{"formula": "KMnCl3", "sg": "P21/m", "case": "(010) surface, 7.8 Å film", "xc": "EV93", "remark": "not the ground state", "magnetic moment [μB/atom]": 1.00}
{"formula": "ZrMoWO8", "sg": "Cc", "xc": "B3PW91", "onset of strong absorption (10 per μm) [eV]": 5.125, "reflectance at 589 nm [%]": 13.60, "refractive index at 589 nm": 2.168, "extinction coefficient at 589 nm": 0.000, "refractive index at 193 nm": 2.694, "extinction coefficient at 193 nm": 1.195}
{"formula": "X2-yttrium orthosilicate", "case": "substitutional Sr on the Y site (6-fold site), 1 in 8", "expt.": "undoped Y2SiO5 (C2/c): optical gap = 6.69 eV (8 K)", "xc": "optB88-vdW", "theoretical widest gap near the Fermi level [eV]": 4.186, "theoretical gap between filled and empty levels [eV]": 0.695}
{"formula": "(110) MoTi₄ surface", "sg": "I4/m", "case": "10.1 Å film", "xc": "HSEsol", "theoretical band gap [eV]": 0.00}
{"formula": "ZnN6", "sg": "P1", "case": "neutral Ag interstitial, 28-atom cell, Zn-rich", "xc": "r2SCAN", "formation energy [eV]": 2.83}
{"formula": "A15 Mo3Pt", "sg": "Pm-3n", "case": "Zn substituting for Pt, 1 in 8", "xc": "r2SCAN", "lattice constant a [Å]": 4.978, "mean distance from the doped site to its 12 nearest neighbours [Å]": 2.753, "change in volume per atom [%]": -0.397}
{"formula": "Au₂CuTi", "sg": "P4/mmm", "xc": "BEEF-vdW", "density of states within about 0.2 eV of the Fermi level [states/eV per atom]": 0.592, "mean Fermi velocity [10⁵ m/s]": 4.605, "spin polarisation near the Fermi level [%]": 16.77, "largest spin moment on one atom [μB]": 0.586}
{"formula": "Co₅FePd", "sg": "R3m", "xc": "PBEsol", "remark": "without LO-TO splitting", "highest zone-center phonon [cm-1]": 294}